First-principles data

When LiNi2P2 (I4/mmm) is measured, the volume is 13.04 Å³/atom (diffraction). LiNi2P2 (I4/mmm) was studied in PBEsol, where its volume per atom equals 13 Å3/atom. ScAlPAs (R3m) (-0.5% biaxial strain in the (11-20) plane) was studied in r²SCAN, where its volume per atom equals 24 Å3/atom. WPt2S2Se4 (P3m1) was studied in vdW-DF-cx, where its volume per atom equals 20 Å3/atom. Within LDA, PtCu3 (Pm-3m) is found to have a volume per atom of 12 Å3/atom. Within r2SCAN+D4, KRbAg2O4 (Amm2) is found to have a volume per atom of 19 Å3/atom. CoNiAgIr (Pmm2) (-0.5% uniaxial strain along [010]) was studied in r²SCAN, where its volume per atom equals 14 Å3/atom. Within r²SCAN, SrPb5Te6 (C2/m) (at 1.5 GPa) is found to have a volume per atom of 34 Å3/atom. Within PET-OMAD-S (machine-learned potential), CMo2 (P-3m1) (+0.75% biaxial strain in the (10-10) plane) is found to have a volume per atom of 12 Å3/atom. Within PBEsol, Al3P2As (Imm2) (-1.6% biaxial strain in the (001) plane) is found to have a volume per atom of 21 Å3/atom. ZrTa2C (Cmmm) (+2% biaxial strain in the (001) plane) was studied in HSE06, where its volume per atom equals 17 Å3/atom. Within r2SCAN+D3(BJ), BSi2As (I-42d) (+1.5% biaxial strain in the (001) plane) is found to have a volume per atom of 16 Å3/atom. Rb2CdCl2Br2 (I4/mmm) was studied in r2SCAN+D3(BJ)-ATM, where its volume per atom equals 33 Å3/atom.